Na3Mn2SbO6 (C2/m): theory against experiment

Volume: calculated: PBE+U 12.21 Å³/atom; SevenNet-0 (machine-learned potential) 12.23 Å³/atom; r²SCAN+U 11.7 Å³/atom; PBE 12.09 Å³/atom; PBEsol 11.64 Å³/atom; r2SCAN 11.63 Å³/atom; HSE06 11.76 Å³/atom | lab: 11.72 Å³/atom (298 K, diffraction)